According to PET-OMat-S (machine-learned potential), orthorhombic dicobalt phosphide has a volume of 11 Å³ per atom. In experiments on it, the volume is 10.92 Å³/atom (diffraction). At the DFT-PBE level, LaYTa₂O₈ [#3] shows a lattice constant a of 5.242 Å, a lattice constant b of 5.671 Å, a lattice constant c of 5.427 Å, a density of 7.437 g/cm³, a mean distance to the nearest neighbour of 2.005 Å and a β of the conventional cell of 96.59 °. According to PET-OMat-S (machine-learned potential), WMoN₂ [#25] has a bulk modulus of 353 GPa. At the DFT-PBEsol level, InGaAlAs3 [Cm] shows a lattice constant a of 13.62 Å, a lattice constant b of 4.110 Å, a lattice constant c of 5.813 Å, a density of 4.920 g/cm³, a mean distance to the nearest neighbour of 2.484 Å and a β of the conventional cell of 115.2 °. At the DFT-PBE level, the (11-20) surface of TaMoN2 [P63/mmc] (5.8 Å film) shows a surface energy of 2.4 J/m². At the DFT (LDA) level, a neutral Zr vacancy in Ba2ZrTiO6 [Fm-3m] (40-atom cell) shows a mean outward shift of the defect site's first shell of neighbours of 0.102 Å and a largest shift of a host atom of 0.137 Å. At the DFT-r2SCAN level, P_O (next to 3 Cd and 3 Mg) in Mg₂CdO₃ [#164] (1 of 12 replaced) (remark: doubtful) shows a net spin moment of the cell of 0.375 μB and a largest spin moment on one atom of 0.116 μB. According to rSCAN, SrCaHfRuO₆ [#82] has a magnetic moment of 0.2 μB per atom. According to DFT-PBEsol, the (101̄0) face of NbC (niobium monocarbide) [#194] (12.8 Å slab) has a density of states within about 0.2 eV of the Fermi level of 0.492 states/eV per atom. At the DFT-PBE level, a neutral Ti-on-Cu antisite in TiNiCu [I4mm] (27-atom cell) shows a density of states within about 0.4 eV of the Fermi level of 0.764 states/eV per atom. According to DFT-PBEsol, Ga₃P₂Sb(112̄0) surface [#156] (8.0 Å slab) has a surface energy of 0.6 J/m². According to r2SCAN+D4, LiZn₃(0001) surface [#194] (8.6 Å slab) (remark: doubtful) has a work function of 4.2 eV. According to rev-vdW-DF2, Li₂AgCd(100) surface [#216] (11.4 Å slab) (remark: doubtful) has a density of states within about 0.2 eV of the Fermi level of 0.387 states/eV per atom. At the DFT-PBE level, Al₅P₄Sb [#44] shows a volume of 22 Å³ per atom. According to DFT-PBEsol, a neutral N vacancy (next to 2 Hf and 4 Zr) in HfZr2N3 [P21/m] (24-atom cell) has a density of states within about 0.4 eV of the Fermi level of 0.342 states/eV per atom. According to revTPSS, Si₃C [#115] has a density of states within about 0.4 eV of the Fermi level of 0.133 states/eV per atom.